Computed values

When Li3Mg8Si4 (Pm-3m) is calculated with r2SCAN meta-GGA, the volume is 18.4 Å³/atom. We ran HSE06 hybrid DFT on ZnInAlTe4 (#82) and found that its volume is 32.6 Å³/atom. We ran r2SCAN meta-GGA on MnNi3H2 (#123) and found that its volume is 8.2 Å³/atom. We ran r2SCAN meta-GGA on Ca2PdGe2 (#71) and found that its volume is 21.8 Å³/atom. We ran r2SCAN meta-GGA on CaRhIn (Pnma) and found that its volume is 21.8 Å³/atom. We ran r2SCAN meta-GGA on U2Os2C (#47) and found that its volume is 16.9 Å³/atom. When MnFeGe4 (#125) is calculated with r2SCAN meta-GGA, the volume is 14.9 Å³/atom. When VRuPt (#44) is calculated with r2SCAN meta-GGA, the volume is 14.0 Å³/atom. When ScCoIrGa4 (P4/mmm) is calculated with r2SCAN meta-GGA, the volume is 15.0 Å³/atom. We ran r2SCAN+rVV10 on SrIF (P4/nmm) and found that its volume is 26.4 Å³/atom. We ran GGA-PBE on SrPdH3 (#221) and found that its volume is 11.4 Å³/atom. When Sn2ClF7 (P4mm) is calculated with r2SCAN+rVV10, the volume is 15.7 Å³/atom. When MnPtSi (Pnma) is calculated with GGA-PBE, the volume is 14.2 Å³/atom. When K2NaScSb2 (#72) is calculated with r2SCAN meta-GGA, the volume is 34.9 Å³/atom. When Bi2S11 (#31) is calculated with r2SCAN meta-GGA, the volume is 31.5 Å³/atom. When CsKPt (#194) is calculated with r2SCAN+rVV10, the volume is 32.3 Å³/atom. We ran r2SCAN meta-GGA on sodium lutetium sulfide (#166) and found that its volume is 21.6 Å³/atom. In experiments on it, the volume is 21.69 Å³/atom (300 K, diffraction). When La2CoAl2O7 (#113) is calculated with r2SCAN+U, the volume is 13.9 Å³/atom. When Lu6MoSb2 (P-62m) is calculated with GGA-PBE, the volume is 26.3 Å³/atom. Experimentally, Lu6MoSb2 (P-62m) has a volume of 25.83 Å³/atom (diffraction). When LuPaRh2 (#11) is calculated with r2SCAN meta-GGA, the volume is 20.7 Å³/atom. When Mg2RhH5 (#107) is calculated with r2SCAN+rVV10, the volume is 8.9 Å³/atom. We ran r2SCAN meta-GGA on SrIr2Cu3 (Cmmm) and found that its volume is 16.4 Å³/atom. When Sr2VO3Cl (#129) is calculated with r2SCAN+rVV10, the volume is 15.5 Å³/atom. When La6NiBr10 (#2) is calculated with r2SCAN+rVV10, the volume is 34.3 Å³/atom. When BaPbTc2O6 (Fm-3m) is calculated with r2SCAN meta-GGA, the volume is 12.9 Å³/atom. When PbTaSe2 (P-6m2) is calculated with r2SCAN meta-GGA, the volume is 23.4 Å³/atom. Measurements on it find a volume of 23.96 Å³/atom (diffraction). We ran r2SCAN+rVV10 on Pb7Hg3S10 (#12) and found that its volume is 26.1 Å³/atom. We ran HSE06 hybrid DFT on CdF2 (P42/mnm) and found that its volume is 15.5 Å³/atom. When CdF2 (Fm-3m) is measured, the volume is 13.03 Å³/atom (diffraction). When RbF·H2O (#64) is calculated with r2SCAN+rVV10, the volume is 12.9 Å³/atom. We ran r2SCAN meta-GGA on Na2RhH7 (#63) and found that its volume is 9.8 Å³/atom. We ran r2SCAN+U on rubidium hexafluorohafnate(IV) (#225) and found that its volume is 18.9 Å³/atom. In the lab, Rb2HfF6 (P-3m1) shows a volume of 17.43 Å³/atom (diffraction). When CsNbN2 (#227) is calculated with r2SCAN+rVV10, the volume is 21.8 Å³/atom.